DFT results

As measured, unstrained CaZn2Sb2 (P-3m1) has a band gap of 0.26 eV (polycrystal, thermal gap from the Seebeck maximum). When CaZn2Sb2 (space group P-3m1) (-1.5% biaxial strain in the (0001) plane) is calculated with DFT (r2SCAN), the calculated lowest direct bandgap is 0.346 eV.
Experimentally, Cr (Im-3m) at ambient pressure has a shear modulus of 115 GPa (polycrystal, 298 K), a C12 of 67.8 GPa (single crystal, 300 K), a C44 of 100.8 GPa (single crystal, 300 K) and a Poisson's ratio of 0.21 (293 K). Experimentally, Cr (bcc, Im-3m) at ambient pressure has a Young's modulus of 279 GPa and a C11 of 339.8 GPa (298 K). We ran PET-OMAD-S (machine-learned potential) on α-chromium (at 2 GPa) and found that its G$_{VRH}$ is 95.47 GPa, its VRH Young's modulus is 254.7 GPa, its stiffness matrix element C11 is 442.1 GPa, its stiffness matrix element C12 is 162.4 GPa, its stiffness matrix element C44 is 73.62 GPa and its ν (Hill average) is 0.334.
We ran DFT-LDA on Li4IBr3 (space group Pm-3m) (remark: doubtful) and found that its average electron effective mass is 0.33 mₑ.
When HgMg$_2$SSe$_2$ (space group No. 119) is calculated with DFT (PBEsol) (remark: doubtful), the mean electronic dielectric constant ε$_∞$ is 6.451, the direction-averaged lattice contribution to the thermal conductivity at 300 K is 1.863 W/mK, the lattice contribution to the thermal conductivity normal to the c axis at 300 K is 2.352 W/mK, the average lattice thermal conductivity of the isotopically pure crystal at 300 K is 1.899 W/mK and the directionally averaged long-wavelength refractive index is 2.540.